Computed values

r2SCAN run on Os (P63/mmc) finished: bulk modulus B = 430 GPa; vs experiment: bulk modulus = 418 GPa (hcp)
PBEsol run on triclinic intermetallic MgPd7Au4 (P-1, No. 2) finished: bulk modulus B = 178 GPa
PBEsol run on tetragonal intermetallic Cu3Au7 (P4/mmm, No. 123) finished: bulk modulus B = 172 GPa
r2SCAN run on Na6CrF12 (P-1) finished: bulk modulus B = 25 GPa
r2SCAN+rVV10 run on orthorhombic cobalt palladium telluride CoPd2Te2 (Ibam, No. 72) finished: bulk modulus B = 118 GPa
r2SCAN run on rhombohedral BaMg2(PO4)2 (R-3, No. 148) finished: bulk modulus B = 77 GPa
r2SCAN run on trigonal lutetium oxyselenide (P-3m1, No. 164) finished: bulk modulus B = 128 GPa
r2SCAN run on SrPdIn4 (Cmcm) finished: bulk modulus B = 56 GPa
r2SCAN run on tetragonal zirconium germanide Zr2Ge (I4/mcm, No. 140) finished: bulk modulus B = 127 GPa
r2SCAN+rVV10 run on orthorhombic RbNbB2O6 (Pmn2_1, No. 31) finished: bulk modulus B = 53 GPa
r2SCAN run on monoclinic Cu2MgSiSe3S (Cm, No. 8) finished: bulk modulus B = 70 GPa
r2SCAN run on monoclinic TaNb4Se2S2 (C2/m, No. 12) finished: bulk modulus B = 133 GPa
r2SCAN run on infinite-layer NdNiO2 finished: bulk modulus B = 169 GPa
r2SCAN run on cubic calcium iridium oxide Ca5Ir6O18 (Im-3, No. 204) finished: bulk modulus B = 107 GPa
r2SCAN run on tetragonal iron gallium germanide Fe15GaGe4 (P4/mmm, No. 123) finished: bulk modulus B = 164 GPa
r2SCAN+D4 run on rhombohedral Zr2AsTe2 (R-3m, No. 166) finished: bulk modulus B = 39 GPa
r2SCAN run on trigonal lithium thorium nitride Li2ThN2 (P-3, No. 147), spin-restricted finished: bulk modulus B = 118 GPa
r2SCAN+rVV10 run on tetragonal ordered Cd0.5Zn0.5Te (P-4m2, No. 115) finished: bulk modulus B = 47 GPa
r2SCAN run on rhombohedral lithium zinc fluoride LiZnF3 (R3c, No. 161) finished: bulk modulus B = 81 GPa
r2SCAN run on tetragonal lanthanum indium oxide La2InO2 (I4/mmm, No. 139) finished: bulk modulus B = 56 GPa
r2SCAN run on tetragonal lutetium iron silicide LuFe2Si2 (I4/mmm, No. 139) finished: bulk modulus B = 133 GPa
r2SCAN+rVV10 run on orthorhombic intermetallic MgCuIn2 (Cmcm, No. 63) finished: bulk modulus B = 70 GPa
r2SCAN+rVV10 run on cubic intermetallic ZrCu4In (F-43m, No. 216) finished: bulk modulus B = 146 GPa
r2SCAN+U+rVV10 run on Ca4Ti3O10 (Pbca) finished: bulk modulus B = 174 GPa
r2SCAN run on hexagonal intermetallic YCu4Be (P-6m2, No. 187) finished: bulk modulus B = 120 GPa
r2SCAN run on BaAg4Al6 (P-6m2) finished: bulk modulus B = 78 GPa
r2SCAN+rVV10 run on rock-salt yttrium monotelluride (Fm-3m, No. 225) finished: bulk modulus B = 69 GPa; vs experiment: bulk modulus = 67 GPa (powder, high-pressure energy-dispersive XRD)
r2SCAN run on trigonal Sr6N3ClF2 (P-3m1, No. 164) finished: bulk modulus B = 58 GPa
r2SCAN run on zinc-blende gallium(III) phosphide finished: bulk modulus B = 88 GPa; vs experiment: bulk modulus = 88.7 GPa (zincblende)
r2SCAN+rVV10 run on cubic ordered In0.125Al0.875Sb (F-43m, No. 216) finished: bulk modulus B = 56 GPa
r2SCAN run on orthorhombic calcium gold indium silicide Ca2Au3In4Si2 (Cmmm, No. 65) finished: bulk modulus B = 74 GPa
r2SCAN run on tetragonal intermetallic Ti4ZnBi2 (I4/mcm, No. 140) finished: bulk modulus B = 79 GPa